Calculated properties

compound  space group  case  experiment  theory  volume per atom [Å3/atom]
ScPb2PS6  Fm-3m  -  -  PET-OMAD-S (machine-learned potential)  20.4
SnF<sub>4</sub> (tin(IV) fluoride)  I4/mmm  at a pressure of 2 GPa  SnF4 (I4/mmm) at ambient pressure: volume 13.01 Å³/atom (diffraction)  PBE+D3(BJ)  13.1
GePN3  Amm2  -  -  GGA-PBE  12.1
Ga5AlN6  Cm  -  -  PET-MAD-S 1.6 (machine-learned potential)  11.2
TaGe<sub>2</sub>Sb  R3m  ε<sub>biax</sub> = +1% in the (0001) plane  -  r²SCAN  21.1
TaMoS<sub>3</sub>Se  P3m1  ε<sub>biax</sub> = +2% in the (0001) plane  -  PBE+D3(BJ)  19.2
HfMo<sub>3</sub>O<sub>8</sub>  Immm  -  -  GGA-PBE  11.9
InAlPSb  P-4m2  -  -  TPSS  27.7